Calculated properties

crystal & symmetry & system & observed & functional & remark & static ε_r \\
\hline
Sr2H2BrI & No. 99 & - & - & r²SCAN & - & 9 \\
LaKS2 & No. 166 & - & - & r²SCAN & - & 12 \\
LuCsSe2 & No. 194 & - & - & r2SCAN+D3(BJ)-ATM & - & 11 \\
TiIn2F6 & No. 12 & [001]–[010] shear strain: +1.5% & - & r²SCAN & doubtful: it relaxed to a cell whose proportions differ from the given one's by over 8% & 26 \\
B3N2P & No. 119 & - & - & GGA-PBEsol & - & 10 \\
WMo3O12 & No. 1 & (001) plane strained biaxially by -3% & - & GGA-PBEsol & - & 36 \\
BaSi6N8O & Imm2 & -1.2% biaxial strain in the (001) plane & - & r²SCAN & - & 11 \\
PtK2S2 & No. 71 & - & - & r²SCAN & - & 8 \\
PbHfO4 & No. 88 & - & - & r²SCAN & - & 117 \\
InAl4N5 & I-4m2 & - & - & r²SCAN & - & 9 \\
Zn2Cd3MgSe6 & No. 1 & - & - & r²SCAN & - & 9 \\
SnMg2O4 & No. 12 & - & SnMg2O4 (alloy, Fd-3m): static permittivity = 7.6 (microwave cavity) & r²SCAN & - & 8 \\
AuMgLiSe2 & No. 49 & - & - & GGA-PBEsol & - & 14 \\
B2AsP & No. 115 & superlattice with a 3 + 3 repeat & - & r²SCAN & doubtful & 9 \\
Al2O3 & No. 62 & - & Al2O3 (corundum, R-3c): static permittivity = 9.8 (substrate ceramic) & GGA-PBEsol & - & 7 \\
Mg5S3Te2 & No. 119 & - & - & GGA-PBEsol & - & 8 \\
K4IBrCl2F4 & No. 38 & (001) plane strained biaxially by -1.5% & - & r²SCAN & - & 7 \\
Ga2Na2O2SSe & No. 6 & (001) plane strained biaxially by -1% & - & r²SCAN & - & 7 \\
Hf2N2Se & P-3m1 & - & - & r²SCAN & - & 23 \\
Zn3AsCl3 & No. 6 & - & - & r²SCAN & - & 8 \\
Sn2TaNbO7 & Cm & +2% uniaxial strain along [001] & - & r²SCAN & - & 29 \\
Cs2SF4Cl2 & No. 87 & - & - & GGA-PBEsol & - & 12 \\
Rb2Li2TeSe & Imma & +1% uniaxial strain along [001] & - & GGA-PBEsol & - & 9 \\
KRbS5 & No. 8 & P = 3 GPa & - & r²SCAN & - & 6 \\
CsFr2I3Cl6 & No. 12 & - & - & GGA-PBEsol & - & 9 \\
CaO2 & No. 15 & +2% uniaxial strain parallel to [010] & - & r²SCAN & - & 9 \\
Zn4MgSeTe4 & No. 44 & - & - & r²SCAN & - & 10 \\
NaLa2NbO6 & R3 & - & - & GGA-PBEsol & - & 21 \\
In3Ga5P8 & P3m1 & - & - & GGA-PBEsol & doubtful & 13 \\
Ca2MgAsSb & Cmc21 & - & - & GGA-PBEsol & doubtful & 17 \\
AlGa4BP6 & No. 156 & - & - & GGA-PBEsol & doubtful & 12 \\
ZrSiO4 & No. 141 & - & static permittivity = 12 (zircon, 293 K) & r²SCAN & - & 12 \\